Simulation summary

1. 2H-WTe2 (P63/mmc), sheet, 1 layer: vdW-DF2 hole effective mass mh* harmonically averaged over directions 0.446 m0
2. ordered BiSbSe0.5S0.5Te2, sheet: PBE (remark: doubtful) IP 5.75 eV
3. MgLiAs (P4/nmm), (100) surface, 7.9 Å slab: HSE06 IP 3.76 eV
4. ferroelectric LiNbO3 (R3c): PBEsol a 5.133 Å, lattice constant c 13.81 Å, calculated density 4.674 g/cm³, average nearest-neighbor distance ⟨dNN⟩ 1.917 Å, shortest interatomic distance 1.884 Å [observed: a = 5.148, c = 13.863 Å (single crystal, congruent composition), density 4.65 g/cm³ (single crystal, 298 K)]
5. Hf3S3Te2Se (P31m), sheet, 2 layers: LDA (remark: doubtful) vacuum work function 5.03 eV
6. rocksalt SnSb (Fm-3m): PBE a 6.190 Å, calculated density 6.736 g/cm³, average nearest-neighbor distance ⟨dNN⟩ 3.095 Å, shortest interatomic distance 3.095 Å [observed: a = 6.142 Å (cubic B1), density 6.94 g/cm³ (B1)]
7. fluorite CdF2 (Fm-3m): LDA V/N 12.3 Å3/atom [observed: volume 13.03 Å³/atom (diffraction)]
8. HfTi2N3 (P-3m1): BLYP (remark: doubtful: it includes the strain energy of another functional's geometry) ΔHf -1.84 eV atom⁻¹
9. WSSe (Cm), sheet, 2L: r2SCAN+rVV10 calculated minimum vertical band gap 1.784 eV [observed: WSSe (alloy, P63/mmc): optical gap 1.77 eV (1 layer, micro-photoluminescence peak)]
10. GaInO3 (R3c), Ge_Ga center, 1 in every 8 substituted: PBE calculated largest eigenvalue gap in the neighborhood of the Fermi level 1.475 eV, calculated energy separation between the highest filled and lowest empty states 0.000 eV [observed: undoped GaInO3 (β-Ga2O3 type, C2/m): band gap 3.3 eV (approximate)]
11. Al2GaAs3 (C2/m), As_Al⁰ center, simulation box of 30 atoms: WC density of states within about 0.4 eV of the Fermi energy 0.414 states/eV per atom
12. ordered W0.25Mo0.75N (P-3m1), Vac_N⁰ center (next to 3 Mo and 3 W), 32-atom cell, chemical potentials of the pure elements: SevenNet-0 (machine-learned potential) E_f 1.23 eV